Crystal; Symmetry; System; measured; Method; Result
CuC3N3H4Cl; P-1; -; volume 11.39 Å³/atom (203 K, diffraction); r²SCAN+rVV10; volume per atom 11 A^3/atom
bismuthinite (bismuth sulphide); Pnma; -; electronic permittivity 10.9 (orthorhombic); DFT (r2SCAN); clamped-ion permittivity ε∞ computed with the r2SCAN functional 11.91
Cr; Pm-3n; dilute Zr solute; -; DFT (r2SCAN); relaxation volume of Zr on the Cr site 9.9 Å^3
In2 Sc1; Cmmm; -; -; r²SCAN+rVV10; "ρ 6.83 g/cm3; energy relative to competing phases -18 meV/atom; cohesive energy 3.66 eV per atom; DOS(EF) 0.45 per eV per atom"
Ni13 Zn3; Amm2; -; -; DFT (r2SCAN); E_form of the lowest-energy stoichiometric antisite pair -0.15 eV
Si1 Ti2(112); I4/mcm; -; -; DFT-PBEsol; work function 3.8 eV
Ac3 Se2 Sn1; C2/c; -; -; r²SCAN+rVV10; heat of formation -1.8 eV per atom
anti-Th3P4-type Gd4Sb3; -; -; -; r²SCAN+rVV10; "modulus of rigidity 37 GPa; E 95 GPa"
Hf1 N6 Ti4; C2/m; -; -; DFT (r2SCAN); net magnetization 0.0 μB/atom
potassium orthostannate (K4SnO4); P-1; -; -; hybrid DFT (HSE06); theoretical E_gap 4.0 eV
BaHgO2; R-3m; -; -; hybrid DFT (HSE06); theoretical smallest direct gap 4.02 eV
Nb1 O12 Ti5; C2/m; -; -; DFT (r2SCAN); "r2SCAN full-QHA average linear CTE at 300 K 10.8 10⁻⁶/K; percentage of the positive CTE contribution offset by negative-Grüneisen modes at 300 K (r2SCAN) 1 %; minimum principal CTE α_min at 300 K (r2SCAN) 7.8 10⁻⁶/K; highest linear thermal expansivity over all directions at 300 K from r2SCAN 11.1 10⁻⁶/K"
L12 Pt3Cd(110); -; -; -; DFT (r2SCAN); work function 4.9 eV
S2 Sc5; C2/c; -; -; DFT (r2SCAN); "ρ 3.38 g/cm3; energy relative to competing phases 95 meV/atom; cohesive energy 4.84 eV per atom; DOS(EF) 0.83 per eV per atom"
Ca1 N2 Zn2; P-3m1; -; -; DFT (r2SCAN); volume per atom 12 A^3/atom
C3 Nb2 Ti1(131); C2/m; -; -; the study of adsorption in HSE06 (starting from r²SCAN's structures); HSE06 adsorption energy of H 0.045 eV